First-principles data

formula & space group & case & theory & remark & volume [Å³ per atom] & expt. \\
\hline
In5AlAs6 & P-4m2 & at 6 GPa & GGA-PBEsol & - & 25.0 & - \\
Co2Sn & P63/mmc & at 6 GPa & GGA-PBEsol & - & 12.8 & Co2Sn (P63/mmc) at ambient pressure: volume = 12.62 Å³/atom (diffraction) \\
cubic ZrN & - & [001] axis strained uniaxially by +2% & GGA-PBE & - & 12.3 & unstrained ZrN (Fm-3m): volume = 11.99 Å³/atom (diffraction) \\
KCrF3 & C2/m & - & PET-OMat-S (machine-learned potential) & - & 15.5 & volume = 14.55 Å³/atom (diffraction) \\
zincblende AlP & - & - & GGA-PBE & - & 20.9 & - \\
Mg$_4$As$_2$O$_9$ & P$\bar{3}$ & pressure: 4 GPa & SevenNet-0 (machine-learned potential) & - & 9.9 & - \\
rock-salt GeS & Fm-3m & - & GGA-PBE & - & 20.2 & GeS (Pnma): volume = 20.48 Å³/atom (diffraction) \\
LiSbO$_2$ & Pmma & under biaxial strain of +2% in the (001) plane & PET-OMAD-S+D3(BJ) (machine-learned potential) & doubtful: it relaxed to a cell whose proportions differ from the given one's by over 8% & 12.3 & - \\
Al$_2$CuCo & P4/mmm & pressure: 5 GPa & GGA-PBEsol & - & 11.7 & - \\
wurtzite InP & P63mc & - & PW91 & - & 26.4 & InP (F-43m): volume = 25.03 Å³/atom (diffraction) \\
CdGeAs$_4$P$_2$ & P$\bar{6}$m2 & pressure: 3 GPa & PET-OMAD-S (machine-learned potential) & - & 18.2 & - \\
SbBiSeTe2 & R3m & - & DFT-LDA & - & 30.3 & - \\